First-principles data

- CuRh (space group Pmma, no. 51), under uniaxial strain of -2.4% in the [010] direction: PBE average volume per atom 13.2 Å³/atom
- CNa₆S (space group P-6m2, no. 187): PBE D(E) averaged from about 0.2 eV below to about 0.2 eV above EF 0.222 states/eV per atom
- ordered CdSe₀.₂Te₀.₈ (space group I-4, no. 82): r²SCAN average electron effective mass 0.09 m0
- hexagonal La₂O₃, under uniaxial strain of +3% in the [11-20] direction: PBEsol (remark: without LO-TO splitting) highest Γ-point phonon frequency 440 cm^-1 [experiment: unstrained La2O3 (P-3m1): highest zone-centre phonon = 408 cm⁻¹ (single crystal, Raman spectroscopy)]
- TmCrTeO6 (space group P-31c): PBE+U average volume per atom 12.4 Å³/atom
- InSi (space group P6₃mc, no. 186): rSCAN E_f 0.46 eV per atom
- MoO₂ (space group Fm-3m, no. 225): r2SCAN+D3(BJ) density 7.142 g cm⁻³, average nearest-neighbor distance 2.130 Å, cell length a 4.919 Å, closest interatomic contact involving molybdenum 2.130 Å [experiment: MoO2 (monoclinic (distorted rutile), P21/c): density = 6.5 g/cm³]
- Cu₃Ga₂O₆Sc (space group C2/m, no. 12): PBEsol min. optical phonon freq. at Γ (imag. as negative) 62.32 cm^-1
- Ni2GeSi (space group Pmn21), -2% biaxial strain in the (001) plane: PET-OMat-S (machine-learned potential) E(ε) − E(0) 7.189 meV/atom, ⟨σ∥⟩ (tension positive) -4.631 GPa
- bct Sn (space group I4/mmm, no. 139): GFN1-xTB (tight binding) average volume per atom 19.8 Å³/atom [experiment: volume = 29.51 Å³/atom (diffraction)]
- Cu₂InLa₂ (space group P4/mbm, no. 127): PBE cell length a 7.915 Å, c lattice constant 3.928 Å, density 7.014 g cm⁻³, average nearest-neighbor distance 2.882 Å [experiment: a = 7.808, c = 4.001 Å (X-ray diffraction)]
- Sr3Nb2S7 (space group C2/m), at 1.5 GPa: PBEsol calculated band gap Eg 0.00 eV
- Ca2TiSnO6 (space group P4/mmm): PBEsol (remark: doubtful) average electron effective mass 0.63 m0
- Pt2WGa (space group Fm-3m): MS2 D(E) averaged from about 0.2 eV below to about 0.2 eV above EF 0.755 states/eV per atom, average Fermi velocity 4.672 10⁵ m/s
- FeNi₂Pt (space group Pmma, no. 51): PBEsol E_f -0.14 eV per atom
- ordered Hf₀.₅Zr₀.₅ (space group P-6m2, no. 187), at 3 GPa: PBE relative change in volume ΔV/V0 -2.793 %
- Ag₆AuPd (space group P4/mmm, no. 123), (001) in-plane biaxial strain of -0.8%: vdW-DF-cx D(E) averaged from about 0.2 eV below to about 0.2 eV above EF 0.215 states/eV per atom
- TiNbO4 (space group Cmmm): PBE E_f -2.75 eV per atom
- MgNbSc₂ (space group Pmm2, no. 25), at 8 GPa: PBEsol calculated band gap Eg 0.00 eV
- PtSnTe₄, 2D form: HSE06 calculated band gap Eg 0.40 eV
- C₂Hf₂N₃Ti₃ (space group I4/mmm, no. 139), (001) in-plane biaxial strain of +2.4%: LAK average volume per atom 11.4 Å³/atom
- GaGe₁₁Mn₁₂Sc₂ (space group P-6m2, no. 187): PBE largest local spin magnetic moment μ_spin 2.080 μB
- AgIn₆Ni₃ (space group P3m1, no. 156), (11-20) in-plane biaxial strain of -3.6%: PBEsol D(E) averaged from about 0.2 eV below to about 0.2 eV above EF 0.275 states/eV per atom, ⟨σ∥⟩ (tension positive) -7.507 GPa
- CsCl-type PbTe: MACE-MPA-0 (machine-learned potential) E_f -0.21 eV per atom [experiment: PbTe (B1, Fm-3m): formation enthalpy = -73.2 kJ/mol (298 K)]
- Pt₂S₇SeTi₂ (space group Cm, no. 8): PBE calculated band gap Eg 0.39 eV
- BrPZn₂ (space group R3m, no. 160): PET-MAD-S 1.6+D3(BJ) (machine-learned potential) min. optical phonon freq. at Γ (imag. as negative) 56.39 cm^-1
- B27 BFe, (001) plane strained biaxially by +1.6%, remaining dimensions unchanged: BLYP magnetic moment 0.58 μB per atom [experiment: unstrained BFe (Pnma): saturation moment per atom = 0.549 μB (powder, magnetometry)]
- ordered Mg₀.₅Zn₀.₅O (space group P3m1, no. 156), (0001) in-plane biaxial strain of +1%: PBE calculated Eg^dir 1.708 eV [experiment: Mg0.5Zn0.5O (alloy, P63mc): band gap = 4.5 eV (film)]
- Au₂Br₂ClNa (space group P3m1, no. 156), at 2 GPa: PBE (remark: without LO-TO splitting) highest Γ-point phonon frequency 168 cm^-1
- NaO₆ScZr₂ (space group Fm-3m, no. 225): PBE average volume per atom 13.9 Å³/atom
- ordered ZrAs₁.₂₅P₀.₇₅ (space group Pm, no. 6): PET-OMAD-S (machine-learned potential) (remark: without LO-TO splitting) highest Γ-point phonon frequency 342 cm^-1
- GaO₃Sc (space group C2/m, no. 12): PBEsol density 4.611 g cm⁻³, average nearest-neighbor distance 1.887 Å, cell length a 12.79 Å, unit cell dimension b 3.161 Å, c lattice constant 5.936 Å, ∠(a, c) of the conventional cell 102.4 degrees